DFT results

TiSi4C5 (space group I-4), neutral Ti vacancy (V_{Ti}), calculated in a cell of 40 atoms by HSE -> calculated maximum bandgap in the neighbourhood of the Fermi energy 1.189 eV, calculated highest occupied to lowest unoccupied eigenvalue gap 1.189 eV, net spin magnetic moment per cell 4 μ_B, highest spin magnetic moment among all atomic sites 0.497 μ_B
InGaAl4P6 (space group P3m1) by HSEsol -> calculated maximum bandgap in the neighbourhood of the Fermi energy 1.704 eV, calculated highest occupied to lowest unoccupied eigenvalue gap 1.704 eV
thortveitite-type lutetium pyrosilicate by DD-r2SCANH -> calculated maximum bandgap in the neighbourhood of the Fermi energy 8.243 eV, calculated highest occupied to lowest unoccupied eigenvalue gap 8.243 eV; vs expt.: optical gap 7.15 eV (10 K, exciton peak in synchrotron VUV luminescence excitation)
Ga2TeS, neutral Ga vacancy (next to 1 Ga and 3 S) in a sheet, 48-atom cell by GGA-PBEsol -> calculated maximum bandgap in the neighbourhood of the Fermi energy 0.769 eV, calculated highest occupied to lowest unoccupied eigenvalue gap 0.000 eV
BaSnO3 (barium tin oxide) (space group P4/mmm), biaxially strained by -3% in the (001) plane by PBEsol0 -> calculated maximum bandgap in the neighbourhood of the Fermi energy 3.800 eV, calculated highest occupied to lowest unoccupied eigenvalue gap 3.800 eV; vs expt.: unstrained BaSnO3 (perovskite, Pm-3m): band gap 3.1 eV
ScAgZrSe4 (space group Imma) by DD-RSH-CAM -> calculated maximum bandgap in the neighbourhood of the Fermi energy 1.192 eV, calculated highest occupied to lowest unoccupied eigenvalue gap 1.192 eV
ordered Sr0.75Ca0.25F2 (space group I4/mmm), Na dopant on a Ca site (Na_{Ca}), substitution level 1/4 by HSE -> calculated maximum bandgap in the neighbourhood of the Fermi energy 8.431 eV, calculated highest occupied to lowest unoccupied eigenvalue gap 0.256 eV, net spin magnetic moment per cell 1 μ_B, highest spin magnetic moment among all atomic sites 0.116 μ_B
Ga3AlSe3S (space group P63mc), Ge dopant on an Al site (Ge_{Al}), substitution level 1/6 by HISS -> calculated maximum bandgap in the neighbourhood of the Fermi energy 1.014 eV, calculated highest occupied to lowest unoccupied eigenvalue gap 0.083 eV, net spin magnetic moment per cell 1 μ_B, highest spin magnetic moment among all atomic sites 0.160 μ_B
CuHg2BS4 (space group I-4), Zn dopant on a Hg site (Zn_{Hg}) (site 1 of 2), substitution level 1/8 by HSE -> calculated maximum bandgap in the neighbourhood of the Fermi energy 1.419 eV, calculated highest occupied to lowest unoccupied eigenvalue gap 1.419 eV
InGa7Se4S4 (space group Pm), Bi dopant on a Se site (Bi_{Se}) (site 3 of 4), substitution level 1/8 by rVV10 -> calculated maximum bandgap in the neighbourhood of the Fermi energy 0.304 eV, calculated highest occupied to lowest unoccupied eigenvalue gap 0.000 eV
Al3PSb2 (space group Pm), As dopant on a Sb site (As_{Sb}) (site 4 of 4), substitution level 1/16 by HSE -> calculated maximum bandgap in the neighbourhood of the Fermi energy 1.306 eV, calculated highest occupied to lowest unoccupied eigenvalue gap 1.306 eV
VFe4AlSi2 (space group R-3m), Mo dopant on a vanadium site (Mo_{V}), substitution level 1/4 by GGA-PBEsol (remark: doubtful: the moment doesn't fit the electron count, so bands are partly filled on this k-mesh) -> calculated maximum bandgap in the neighbourhood of the Fermi energy 0.231 eV, calculated highest occupied to lowest unoccupied eigenvalue gap 0.000 eV
SrH2O2 (space group Pnma), Pb dopant on a Sr site (Pb_{Sr}), substitution level 1/8 by HISS -> calculated maximum bandgap in the neighbourhood of the Fermi energy 5.836 eV, calculated highest occupied to lowest unoccupied eigenvalue gap 5.836 eV
ordered Si0.5Ge0.4Sn0.1 (space group Cm), C dopant on a Sn site (C_{Sn}), substitution level 1/5 by GW (G0W0 from r2SCAN) -> calculated maximum bandgap in the neighbourhood of the Fermi energy 0.854 eV, calculated highest occupied to lowest unoccupied eigenvalue gap 0.854 eV
Cd5ZnSe5Te (space group P1), S dopant on a Se site (S_{Se}) (site 2 of 5), substitution level 1/10 by HSE -> calculated maximum bandgap in the neighbourhood of the Fermi energy 1.572 eV, calculated highest occupied to lowest unoccupied eigenvalue gap 1.572 eV
Si (silicon) (space group P2221) by HISS -> calculated maximum bandgap in the neighbourhood of the Fermi energy 1.668 eV, calculated highest occupied to lowest unoccupied eigenvalue gap 1.668 eV; vs expt.: Si (phase not stated): band gap 1.12 eV (near room temperature)
fergusonite lutetium niobate by DFT-LDA -> calculated maximum bandgap in the neighbourhood of the Fermi energy 3.564 eV, calculated highest occupied to lowest unoccupied eigenvalue gap 3.564 eV
double perovskite MgLa2GeO6, Au dopant on a Mg site (Au_{Mg}), substitution level 1/7 by HSE -> calculated maximum bandgap in the neighbourhood of the Fermi energy 2.780 eV, calculated highest occupied to lowest unoccupied eigenvalue gap 1.286 eV, net spin magnetic moment per cell 1 μ_B, highest spin magnetic moment among all atomic sites 0.547 μ_B
Cs2Cd2OSe2 (space group C2/m), Br substituting for Se, 1 in 8 by HSE -> calculated maximum bandgap in the neighbourhood of the Fermi energy 2.281 eV, calculated highest occupied to lowest unoccupied eigenvalue gap 0.000 eV
TiN3Cl3 (space group P-1), Te dopant on a Cl site (Te_{Cl}) (site 2 of 3), substitution level 1/12 by DFT-LDA (remark: doubtful) -> calculated maximum bandgap in the neighbourhood of the Fermi energy 0.520 eV
Pb8Sn2Se5Te5 (space group P1) by r2SCANh -> calculated maximum bandgap in the neighbourhood of the Fermi energy 0.861 eV, calculated highest occupied to lowest unoccupied eigenvalue gap 0.861 eV
In3AlAs2Sb2 (space group Amm2), neutral Sb vacancy, 32-atom cell by HSE -> calculated maximum bandgap in the neighbourhood of the Fermi energy 0.225 eV, calculated highest occupied to lowest unoccupied eigenvalue gap 0.000 eV
ordered InSe0.875S0.125 (space group P3m1) by HISS -> calculated maximum bandgap in the neighbourhood of the Fermi energy 1.506 eV, calculated highest occupied to lowest unoccupied eigenvalue gap 1.506 eV
Ba2MnS3 (space group Pnma) by HSE (remark: not the ground state) -> calculated maximum bandgap in the neighbourhood of the Fermi energy 2.543 eV, calculated highest occupied to lowest unoccupied eigenvalue gap 2.543 eV, highest spin magnetic moment among all atomic sites 4.399 μ_B; vs expt.: ordered moment 3.38 μB (orthorhombic Pnma, single crystal, for Mn, 4 K, single-crystal neutron diffraction)